Simulation summary

With DFT-PBE, we obtain for BiLiO3 (No. 167) (+2% equibiaxial strain in (0001)) a volume per atom of 13 Å³/atom.
With PET-OMat-S (machine-learned potential), we obtain for a sheet of GaS (+1.2% biaxial strain in its plane) a strain energy of 2.512 meV/atom and a mean in-plane 2D stress (positive = tensile) of 1.142 N/m.
Calculations on Nb3Hf2C5 (No. 166) with MACE-MPA-0 (machine-learned potential) yield a lowest Γ-point phonon frequency excluding acoustic modes (imaginary reported as negative) of 86.26 cm^-1.
Calculations on NiPtCoRu (No. 47) with revPBE yield a DOS within ~0.2 eV of EF of 1.526 states/eV per atom, a mean magnitude of the group velocity on the Fermi surface of 2.791 10⁵ m/s, a spin polarization P close to the Fermi level of -5.97 % and a largest single-site spin moment (m_max) of 1.478 Bohr magnetons.
Calculations on Pt2Si (No. 194) (under 4 GPa) with PET-OMat-S (machine-learned potential) yield a volume per atom of 15 Å³/atom. When Pt2Si (I4/mmm) at ambient pressure is measured, the volume is 15.49 Å³/atom (diffraction).
With PET-OMat-S (machine-learned potential), we obtain for NbAsI (No. 8) a lowest Γ-point phonon frequency excluding acoustic modes (imaginary reported as negative) of 40.60 cm^-1.
Calculations on ZnO with GW (G₀W₀@PBE) yield a calculated energy band gap of 1.7 eV. In experiments on it, the band gap is 3.37 eV (wurtzite).
Calculations on AlNbN2 (No. 164) (-2.4% equibiaxial strain in (0001)) with DFT (LDA) yield a calculated energy band gap of 0.0 eV.